Q: What does r2SCAN give for MgSe (space group P42/mnm) (+1.12% shear strain between [001] and [110])?
A: The energy relative to the unstrained cell is 0.158 meV/atom and the shear stress is 0.168 GPa.

Task: estimate the r2SCAN+D3(BJ)-ATM result for CuAlSe2 (space group P42/m).
Answer: volume 25 Å³ per atom
Experiment gives CuAlSe2 (I-42d) a volume of 21.54 Å³/atom (diffraction).

Task: estimate the r2SCAN result for Cs2PbCl2At2 (space group I4/mmm) (-2% uniaxial strain along [110]) (remark: without LO-TO splitting).
Answer: top optical phonon 124 cm⁻¹

Task: estimate the LDA result for Cu<sub>3</sub>TaSe<sub>4</sub> (copper tantalum selenide) (space group P-43m, cubic).
Answer: computed band gap 0.3 eV
In experiments on it, the band gap is 2.43 eV (powder, optical absorption).

Task: estimate the LDA result for Ge<sub>3</sub>C (space group R-3m, rhombohedral) (+0.8% biaxial strain in the (0001) plane).
Answer: density of states within about 0.2 eV of the Fermi level 0.084 states/eV per atom, energy relative to the unstrained cell 1.233 meV/atom and mean in-plane stress, positive in tension 1.619 GPa

Task: estimate the r2SCAN result for Mg<sub>2</sub>ThS<sub>4</sub> (space group Cmmm, orthorhombic).
Answer: lowest optical phonon at the zone centre (negative if imaginary) 51.62 cm⁻¹, mean electronic relative permittivity 5.278 and long-wavelength refractive index (mean over directions) 2.297

Q: What does vdW-DF-cx give for CaAl<sub>3</sub>Ge (space group Cm, monoclinic)?
A: The density of states within about 0.2 eV of the Fermi level is 0.474 states/eV per atom.

Task: estimate the r2SCAN result for Ti<sub>2</sub>Ag<sub>4</sub>Ni<sub>2</sub>B (space group I4/mmm, tetragonal).
Answer: volume 15 Å³ per atom

Task: estimate the PBEsol result for TiMoCu2 (space group Imm2).
Answer: Drude plasma energy (along c) 3.936 eV, resistivity times mean free path, ρλ (mean over directions) 10.74 10⁻¹⁶ Ω m², resistivity times mean free path, ρλ (in the basal plane) 13.05 10⁻¹⁶ Ω m², resistivity times mean free path, ρλ (along c) 7.933 10⁻¹⁶ Ω m² and Poisson's ratio (Hill average) 0.397

Q: What does PET-OMat-S+D3(BJ) (machine-learned potential) give for double perovskite strontium aluminum tantalate (+3% biaxial strain in the (110) plane)?
A: The volume is 12 Å³ per atom.

Task: estimate the SOGGA result for Na<sub>2</sub>AgAuF<sub>4</sub> (space group Pm, monoclinic).
Answer: energy of formation -1.6 eV per atom

Q: What does PBEsol+SOC give for PtNi<sub>3</sub>O<sub>6</sub> (space group R3, rhombohedral)?
A: The net moment is 0.0 μB per atom.

Q: What does r2SCAN give for CdZn<sub>7</sub>Se<sub>2</sub>Te<sub>6</sub> (space group Pmm2, orthorhombic) (+1.6% biaxial strain in the (010) plane, other dimensions held)?
A: The static permittivity is 11.

Task: estimate the SevenNet-0 (machine-learned potential) result for Cs<sub>2</sub>Rb<sub>2</sub>OBr<sub>2</sub> (space group I4/mmm, tetragonal).
Answer: shear modulus (Hill average) 2.60 GPa, Young's modulus (Hill average) 7.28 GPa, elastic constant C11 24.15 GPa, elastic constant C12 6.77 GPa, elastic constant C13 8.07 GPa and elastic constant C33 17.56 GPa

Q: What does r2SCAN give for Cu2SnSiO6 (space group Pmm2) (+2.25% shear strain between [100] and [010]) (remark: not the ground state; doubtful: it relaxed to a cell whose proportions differ from the given one's by over 8%)?
A: The largest spin moment on one atom is 0.705 μB, the energy relative to the unstrained cell is 0.414 meV/atom and the shear stress is 0.487 GPa.

Task: estimate the PBEsol result for CuAlTe2 (space group I-42d) (at 1 GPa).
Answer: lattice constant a 5.965 Å, lattice constant c 11.88 Å, density 5.432 g/cm³, mean distance to the nearest neighbour 2.558 Å, shortest distance from Te to its first shell of neighbours 2.536 Å and longest distance from Te to its first shell of neighbours 2.624 Å
When CuAlTe2 (chalcopyrite, I-42d) at ambient pressure is measured, a = 5.96, c = 11.77 Å (298 K) and the density is 5.5 g/cm³.

Task: estimate the r2SCAN+D3(BJ) result for Sc<sub>2</sub>InGaO<sub>6</sub> (space group P-3m1, trigonal).
Answer: mean electron mass 0.32 electron masses

Task: estimate the HSE06 result for BaAg<sub>2</sub>NbS<sub>4</sub> (space group I222, orthorhombic) (remark: without LO-TO splitting).
Answer: top optical phonon 396 cm⁻¹

Q: What does PBEsol give for BaCdMgTe<sub>3</sub> (space group Cmcm, orthorhombic) (remark: doubtful)?
A: The static permittivity is 23.

Q: What does r2SCAN give for Li<sub>2</sub>GeSe<sub>2</sub>Te (space group Imm2, orthorhombic) (+3% biaxial strain in the (001) plane, other dimensions held)?
A: The lowest optical phonon at the zone centre (negative if imaginary) is 63.36 cm⁻¹.

Q: What does PET-OMat-S (machine-learned potential) give for TaW3Mo4 (space group Pmmm) (+0.75% biaxial strain in the (100) plane)?
A: The energy relative to the unstrained cell is 2.811 meV/atom and the mean in-plane stress, positive in tension is 3.652 GPa.

Task: estimate the PBEsol result for LuB<sub>6</sub> (lutetium hexaboride) (space group Pm-3m, cubic).
Answer: density 5.964 g/cm³, mean distance to the nearest neighbour 1.805 Å, lattice constant a 4.057 Å and mean distance from the Lu site to its 24 nearest neighbours 2.979 Å
As measured, LuB6 (Pm-3m) has a density of 5.74 g/cm³ (X-ray) and a = 4.11 Å (cubic, CsCl type).

Task: estimate the mBEEF result for GaAlAsSb (space group P3m1, trigonal) (-3.6% biaxial strain in the (0001) plane, other dimensions held).
Answer: energy relative to the unstrained cell 39.48 meV/atom and mean in-plane stress, positive in tension -6.697 GPa

Task: estimate the r2SCAN result for W<sub>2</sub>Mo<sub>2</sub>Si<sub>7</sub>Ge (space group I4mm, tetragonal) (at 4.5 GPa).
Answer: lattice constant a 4.524 Å, lattice constant c 15.63 Å, density 8.606 g/cm³, mean distance to the nearest neighbour 2.579 Å, shortest distance from Ge to its first shell of neighbours 2.601 Å and longest distance from Ge to its first shell of neighbours 2.645 Å